DFT results

hexagonal ordered K<sub>0.5</sub>Na<sub>0.5</sub>Au<sub>2</sub> (P6<sub>3</sub>mc) by PET-MAD-S 1.6 (machine-learned potential) => formation enthalpy -0.33 eV/atom
orthorhombic tin(IV) oxide (SnO<sub>2</sub>) (Cmmm), neutral oxygen vacancy defect (site 1 of 2), under -2.4% of biaxial strain in the (110) plane, 24-atom cell by DFT-PBE => avg. 1NN radial relaxation around the defect (+ outward, − inward) -0.108 Å, maximum host-atom displacement 0.129 Å
tetragonal Al<sub>2</sub>CuCo (P4/mmm), (110) face, 4.0 Å film by PW91 => density of states within about 0.2 eV of the Fermi energy 0.659 states/eV per atom, spin polarization ratio near the Fermi energy -32.71 %, maximum site-projected spin moment 0.741 μ_B
Sc3Pb (I4/mmm) by DFT-PBEsol => atomic volume 22.8 Å³/atom
monoclinic ordered SnS<sub>0.5</sub>Se<sub>1.5</sub> (Pm), 2D sheet, 2 layers by PBEsol+D3 (remark: doubtful) => electron affinity 5.29 eV
cubic SnOS (P2<sub>1</sub>3), (001) face, 11.5 Å film by DFT-PBEsol => mean nearest-neighbor separation 2.167 Å, film thickness t from the outermost nuclear positions 10.95 Å, shortest interatomic distance d<sub>min</sub> 1.969 Å
rhombohedral lanthanum gallium oxide (R-3c) by DFT-PBE => atomic volume 12.2 Å³/atom [lab value: volume = 11.91 Å³/atom (diffraction)]
orthorhombic ordered Ge<sub>0.5</sub>Si<sub>0.5</sub>O<sub>2</sub> (C222<sub>1</sub>), (110) face, 5.1 Å film by HSE06@PBE => ionization potential 9.80 eV
orthorhombic ordered PdGe<sub>0.5</sub>Si<sub>0.5</sub> (Pmn2<sub>1</sub>) by SCAN => density of states within about 0.4 eV of the Fermi energy 0.264 states/eV per atom
rhombohedral ordered AlP<sub>0.5</sub>Sb<sub>0.5</sub> (R3m), (11-20) face, 18.5 Å film by DFT-HSE06 => calculated lowest direct band-gap energy E<sub>dir</sub> 1.421 eV
orthorhombic In<sub>2</sub>Ca<sub>2</sub>O<sub>5</sub> (Ima2) by HSE06+D3(BJ) => calculated largest energy gap near the Fermi level 2.256 eV, calculated E<sub>LUMO</sub> − E<sub>HOMO</sub> 2.256 eV
trigonal Bi<sub>3</sub>Se<sub>2</sub>S (P-3m1), (11-20) face, 9.0 Å film by DFT-PBEsol => work function 3.86 eV
monoclinic SnInAg<sub>2</sub> (P2<sub>1</sub>/m) by DFT-PBEsol => a 5.734 Å, lattice constant b 4.804 Å, cell length c 6.084 Å, density ρ 8.921 g/cc, mean nearest-neighbor separation 2.875 Å, lattice angle β of the conventional cell 93.69 deg
tetragonal hafnium germanate (HfGeO<sub>4</sub>) (I-4m2), (100) face, 7.7 Å film by HSE06@PBE => ionization potential 7.95 eV
rhombohedral ZnMg<sub>6</sub>S<sub>7</sub> (R-3m), neutral hydrogen interstitial, 42-atom cell, from the pure elements by DFT-PBE (remark: doubtful) => formation energy 2.44 eV
tetragonal HfSiO (P4/nmm) by MACE-MPA-0 (machine-learned potential) => atomic volume 12.9 Å³/atom